First-principles data

Compound & Space group & System & Theory & Remark & Result & observed \\
\hline
ZrWTi2C4 & R-3m & (11-20) surface, 6.2 Å film & r²SCAN+rVV10 & - & DOS within ~0.2 eV of E_F 0.367 states/eV per atom & - \\
SnGe2SeTe2 & P3m1 & (11-20)-oriented surface, 8.4-Å-thick slab & HSE06@PBE & - & ionisation energy 4.74 eV & - \\
ZrSn2GeSi2N8 & Pm & - & DFT (PBE) & - & density 4.777 g/cm³; average nearest-neighbour interatomic distance 1.856 Å; cell length a 8.322 Å; b lattice parameter 3.212 Å; c-axis length 8.464 Å; conventional unit cell angle β 119.0 degrees & - \\
monoclinic ZrO2 & P21/c & neutral O vacancy (3-fold site), 24-atom cell & DFT (PBEsol) & - & mean outward displacement of first-shell atoms from the defect site 0.003 Å; maximum displacement of a host atom from its unrelaxed position 0.084 Å & - \\
ordered Si0.5Ge0.5 & I-4m2 & B(Si) center (next to 2 Ge and 2 Si), 1/15 substitution & DFT-LDA & - & ΔE_sub 0.84 eV & - \\
BaTaO3 & Pm-3m & Ca(Ba) center, 1/8 substitution & DFT (PBE) & - & cell length a 4.117 Å; average distance from the dopant site to its 12 nearest neighbors 2.866 Å; volumetric strain based on volume per atom -0.926 % & - \\
ordered In0.5Al1.5O3 & R3 & V(In)× center, 40-atom supercell & PBE+D4 & - & total magnetization of the cell 3 μ_B; maximum site-projected spin moment 0.561 μ_B & - \\
ilmenite-type MnGeO3 & R-3 & Au(Mn) center, 1/8 substitution & revTPSS & - & calculated maximum bandgap in the neighbourhood of the Fermi energy 1.109 eV; calculated energy gap between occupied and unoccupied states 0.000 eV & - \\
rhombohedral Sb & - & (11-20)-oriented surface, 13.0-Å-thick slab & DFT (PBEsol) & - & average nearest-neighbour interatomic distance 2.862 Å; film thickness t from the outermost nuclear positions 10.49 Å; minimum distance between any two atoms 2.824 Å & - \\
L12 Ni3Pt & Pm-3m & - & AM05 & - & net magnetization 0.63 μB/atom & saturation moment per atom 0.415 μB (Cu3Au type, 0 K, ordered state) \\
Na3AgIn2 & Fd-3m & V(Ag)× center, 24-atom supercell & DFT (PBEsol) & doubtful: the average over energy may be far from the value at the Fermi level itself, and can even change the other way & DOS within ~0.4 eV of E_F 0.357 states/eV per atom & - \\
NbMoN2 & P-6m2 & (11-20)-oriented surface, 8.8-Å-thick slab & DFT (PBE) & - & DOS within ~0.2 eV of E_F 0.374 states/eV per atom & - \\
MgZnSnO4 & Imma & - & MACE-MPA-0 (machine-learned potential) & - & S-wave velocity of the polycrystalline material 3.275 km/s; Θ_D (elastic) 480.1 K & - \\
Cu2O & Pn-3m & (1 1 1)-oriented surface, 4.9-Å-thick slab & HSEsol & - & conduction band minimum below the vacuum level 4.07 eV & Cu2O (cuprite, Pn-3m): electron affinity 3.3 eV (approximate) \\
hexagonal GaTe & P63/mmc & sheet, 3 layers & PBE+D3(BJ) & - & calculated E_g (direct) 1.060 eV & GaTe (P63/mmc): smallest direct gap 1.45 eV (film, optical transmission) \\
InP & - & (110) thin film, approximately 8 Å thick, with N on the outermost P sites & DFT (PBEsol) & - & average nearest-neighbour interatomic distance 2.257 Å; geometric thickness (center to center of the outermost atoms) 5.338 Å; substituent–host nearest-neighbor distance in the film 2.130 Å & - \\
ReRu3 & P6_3/mmc & V(Ru)× center, 24-atom supercell & DFT (PBEsol) & - & mean outward displacement of first-shell atoms from the defect site -0.018 Å; maximum displacement of a host atom from its unrelaxed position 0.046 Å & - \\
Nb4C5 & I4/m & - & PET-OMAD-S (machine-learned potential) & - & elastic constant C44 138.8 GPa; largest normal-mode wavenumber at the simulation cell's Brillouin-zone center 681.3 1/cm & - \\
Ti4GeSi7 & C2 & Al substituting for Si (site 4 of 5), 14.3% Al & DFT (PBEsol) & - & DOS within ~0.4 eV of E_F 0.442 states/eV per atom & - \\
SbAsI6 & R3 & - & TASK & - & electron effective mass m* 1.18 m_e & - \\
TiTa2NbAl12 & Pmmm & Al(Ta)× center, 32-atom supercell & DFT (PBE) & - & mean outward displacement of first-shell atoms from the defect site 0.022 Å; maximum displacement of a host atom from its unrelaxed position 0.046 Å & - \\
L10 FeNi & - & - & MEAM (force field) & - & V/N 11.5 Å3/atom & volume 11.49 Å³/atom (diffraction) \\
CrGaS2Br2 & Pmm2 & - & HSE06 hybrid DFT & - & maximum site-projected spin moment 3.076 μ_B & - \\
BaSrMgTeO6 & F-43m & N(O) center, dopant: N, 16.7% & PBEsol0 & - & calculated energy gap between occupied and unoccupied states 1.652 eV; total magnetization of the cell 1 μ_B; maximum site-projected spin moment 0.581 μ_B & - \\
rock-salt HfN & - & V(N)× center, nitrogen-rich, 32 atoms/cell & r2SCAN meta-GGA & doubtful: it includes the strain energy of another functional's geometry & ΔE_f 3.50 eV & - \\
Ba2OI2 & Ibam & - & PBE+D3 & doubtful: it includes the strain energy of another functional's geometry & E_f -2.39 eV/atom & - \\
HfTi2 & P-6m2 & - & PBE+rVV10L & doubtful & mean carrier speed at the Fermi energy 2.400 10⁵ m/s & - \\
Nb2SnS & Imm2 & (010) surface, 5.3 Å film & DFT (PBEsol) & - & average nearest-neighbour interatomic distance 2.567 Å; film thickness t from the outermost nuclear positions 4.984 Å; minimum distance between any two atoms 2.366 Å & - \\
WVS2Se2 & P3m1 & neutral S-on-V antisite, 24-atom cell & PBE+D3(BJ) & - & mean outward displacement of first-shell atoms from the defect site 0.112 Å; maximum displacement of a host atom from its unrelaxed position 0.176 Å & - \\
ordered Hf0.5Zr0.5S2 & - & Ta(Hf) center in a sheet, dopant: Ta, 25% & r2SCAN meta-GGA & - & geometric thickness (center to center of the outermost atoms) 2.928 Å; average distance from the dopant site to its 6 nearest neighbors 2.471 Å; relative change in area per atom -2.122 % & - \\
rock-salt ZnO & - & - & r2SCAN meta-GGA & - & V/N 9.8 Å3/atom & ZnO (P63mc): volume 11.90 Å³/atom (293 K, diffraction) \\
zinc-blende CdS & F-43m & - & PBE+D3 & - & V/N 25.0 Å3/atom & volume 24.81 Å³/atom (diffraction) \\